* Sn4HgS2Te3 (I4/mmm, tetragonal): HSE06 calculated band gap 0.00 eV
* Al2Ga3YN6 (C222, orthorhombic): PBEsol static dielectric constant 10.8
* ordered In0.8Ga0.2P0.4As0.6 (Cm, monoclinic): PBEsol volume 25.9 Å³ per atom
* Fe3CrV8 (C2/m, monoclinic): OFR2 net magnetic moment 0.14 μB per atom
* MoTi5 (P6/mmm, hexagonal): HSE06 calculated band gap 0.00 eV
* BiN2F5 (Immm, orthorhombic), biaxially strained by +3% in the (100) plane, cell otherwise fixed: GW (G0W0 from r2SCAN) calculated band gap 6.75 eV
* SnPt5Mg (P4/mmm, tetragonal): PET-OMat-S (machine-learned potential) formation energy -0.49 eV per atom
* delafossite GaCuO2: PBEsol+D3 volume 10.8 Å³ per atom [experiment: volume 11.32 Å³/atom (diffraction)]
* C12H12F12 (P-1, triclinic): rVV10 (remark: doubtful) hole mass (harmonic mean over directions) 6.131 m_e
* Na2InGaSe4 (Amm2): r2SCAN calculated band gap 1.25 eV
* Sn4ReCr3W4 (Amm2, orthorhombic): r2SCAN+rVV10 volume 17.2 Å³ per atom
* Ga2Ir2Mg (P4/mbm, tetragonal), at 3 GPa: HSE12s calculated band gap 0.00 eV
* AlCuIrZr (F-43m, cubic): HLE17 density of states within about 0.4 eV of the Fermi level 0.687 states/eV per atom
* C6H9N3S2 (P21, monoclinic), at 1 GPa: DD-RSH-CAM calculated band gap 3.99 eV
* SnTe2 (P63mc, hexagonal), biaxially strained by -3% in the (0001) plane, cell otherwise fixed: SCAN calculated band gap 0.00 eV
* Ba4YSbSe8 (Cmmm): PBE0 calculated smallest direct gap 1.018 eV
* CoMgK2H6 (P-3m1, trigonal): PBEsol density of states within about 0.2 eV of the Fermi level 0.287 states/eV per atom
* AgSr2LiP2 (Pmma, orthorhombic): GW (G0W0 from r2SCAN) calculated band gap 1.20 eV
* BiCaBaBr (R-3m, rhombohedral), uniaxial [1-100] strain of -1.5%: PBEsol hole mass (harmonic mean over directions) 1.247 m_e, energy relative to the unstrained cell 0.796 meV/atom, uniaxial stress, positive in tension -0.422 GPa
* BiSr2AsO2Te3 (Cm, monoclinic), constrained to the Sr2BiSbO2Te3 lattice: PBEsol (remark: doubtful) mean electron effective mass 0.33 electron masses
* Bi3SbS2Te4 (R3m, rhombohedral): r2SCAN (remark: doubtful: it includes the strain energy of another functional's geometry) formation energy -0.26 eV per atom
* ZrPt7 (Fm-3m): MN12-SX density of states within about 0.2 eV of the Fermi level 0.754 states/eV per atom
* PdLi2Ba (Cmcm, orthorhombic): PET-OMat-S (machine-learned potential) (remark: without LO-TO splitting) highest zone-center phonon frequency 373 cm⁻¹
* CoPt4 (I4/mmm), +1.6% biaxial strain in the (001) plane: PBEsol volume 14.4 Å³ per atom